Calculated properties

Formula, Symmetry, System, Theory, Remark, Result, lab value
cadmium gallate, P-42m, -, WC, -, calculated bandgap 1.45 eV, "CdGa2O4 (Fd-3m): band gap = 3.5 eV (powder, diffuse reflectance)"
Zr5Ru, Cmmm, using the Nb5Ru cell parameters, HSE06 hybrid DFT, -, electronic DOS in a window of about ±0.2 eV centered on the Fermi energy 0.746 states/eV per atom, -
Hf2PdAg, Fm-3m, -, vdW-DF2, -, calculated bandgap 0.00 eV, -
TiRhPt, P63/mmc, -, PET-MAD-S 1.6 (machine-learned potential), -, bulk modulus B 198 GPa, -
NbNi4Al5, P4/mmm, -, DFT (PBEsol), without LO-TO splitting, highest-frequency Γ mode without LO–TO splitting 361 cm⁻¹, -
In3AlP2As2, P3m1, "-4.5% [1-100] uniaxial strain, lateral dimensions fixed", RS-DDH+SOC, -, calculated min. direct gap 0.943 eV, -
MgZn5S3Se3, P3m1, "biaxial ε∥ = +2.4%, (0001) plane", DD-RSH-CAM, -, calculated min. direct gap 3.362 eV, -
rock-salt ScS, Fm-3m, "-2.25% uniaxial strain along [001], other dimensions held", HSE06 hybrid DFT, -, calculated bandgap 0.00 eV, "unstrained ScS (Fm-3m): band gap = 0 eV (a metal, no gap)"
Hf2NbC3, C2/m, -, DFT (PBEsol), -, V/N 11.8 Å³/atom, -
SnBi4S7, P-3m1, +2.4% uniaxial strain parallel to [11-20], r²SCAN+rVV10, -, ⟨ε⊥⟩ -0.800 %, -
Cu5In, C2/m, "biaxial ε∥ = +3%, (001) plane", HSE06 hybrid DFT, -, V/N 14.1 Å³/atom, -
Hf3ZrCN3, Pmmm, -, MS0, -, V/N 11.8 Å³/atom, -